SnNa$_{4}$S$_{4}$ (P$\bar{4}$2$_{1}$c, #114) by WC (remark: doubtful: it includes the strain energy of another functional's geometry) → formation enthalpy -1.03 eV/atom
marcasite-type FeSe$_{2}$ (Pnnm, #58) by DFT (PBEsol) → formation enthalpy -0.47 eV/atom; vs experimental value: formation enthalpy = -108.7 kJ/mol, or -0.3755 eV/atom (powder, 298.15 K, assessed thermochemical data)